Calculated properties

Task: estimate the DFT-PBEsol result for cubic TiCoBi (#216) (in the ZrCoBi lattice).
Answer: calculated smallest direct gap 1.403 eV

Q: What does SCAN give for hexagonal Sc<sub>3</sub>GaN<sub>4</sub> (#186)?
A: The calculated smallest direct gap is 1.280 eV.

As measured, CsH (Fm-3m) has a band gap of 4.4 eV (at zero pressure).
Task: estimate the HSE06@PBE result for rock-salt CsH (Fm-3m).
Answer: calculated smallest direct gap 3.162 eV

Task: estimate the HSE06@PBE result for a 2D sheet of HfSn<sub>3</sub>S<sub>8</sub> (under an in-plane biaxial strain of +2%).
Answer: calculated smallest direct gap 1.907 eV

As measured, CdZn3O4 (alloy, P63mc) has a band gap of 2.46 eV (film, near-band-edge luminescence).
Q: What does DFT-PBE give for CdZn3O4 (P-4m2)?
A: The calculated smallest direct gap is 0.238 eV.

Q: What does DFT (r2SCAN) give for orthorhombic Ba<sub>2</sub>ZrTiO<sub>6</sub> (#25) (initial structure: Pm)?
A: The calculated smallest direct gap is 3.140 eV.

Q: What does HSE06@PBE give for matlockite-type BaFCl ((001) biaxial strain, ε = +1.6%)?
A: The calculated smallest direct gap is 6.938 eV.

Q: What does PBE+D3(BJ) give for tetragonal MgHgS<sub>2</sub> (#115)?
A: The calculated smallest direct gap is 1.151 eV.

Q: What does HSE06@PBE give for rhombohedral Ga<sub>7</sub>Te<sub>10</sub> (#155) (+2.4% [1-100] uniaxial strain)?
A: The calculated smallest direct gap is 1.586 eV.

Q: What does HSEsol give for tetragonal CdSc<sub>2</sub>Te<sub>4</sub> (#82) (-4.5% [001] uniaxial strain)?
A: The calculated smallest direct gap is 2.610 eV.

Task: estimate the SCAN result for tetragonal LaBiAl<sub>2</sub>O<sub>6</sub> (#121).
Answer: calculated smallest direct gap 2.896 eV

Task: estimate the DFT-PBE result for tetragonal Ba<sub>4</sub>HfZrTi<sub>2</sub>O<sub>12</sub> (#139).
Answer: calculated smallest direct gap 2.425 eV

Q: What does hybrid DFT (HSE06) give for Cs2CuAsCl6 (Fm-3m) (on the lattice of Cs2CuAsBr6)?
A: The calculated smallest direct gap is 2.776 eV.

Task: estimate the hybrid DFT (HSE06) result for hexagonal ZrSiC<sub>2</sub> (#186).
Answer: calculated smallest direct gap 1.282 eV

Task: estimate the DFT-PBEsol result for monoclinic InAl<sub>7</sub>N<sub>8</sub> (#8) (+0.8% [100] uniaxial strain).
Answer: calculated smallest direct gap 2.530 eV

Measurements on unstrained SiO2 (P42/mnm) find an optical gap of 8.75 eV (single crystal, 290 K, optical absorption threshold).
Task: estimate the DFT-PBEsol result for orthorhombic SiO<sub>2</sub> (#46) (under biaxial strain of +1.6% in the (001) plane, other dimensions fixed) (remark: doubtful).
Answer: calculated smallest direct gap 5.717 eV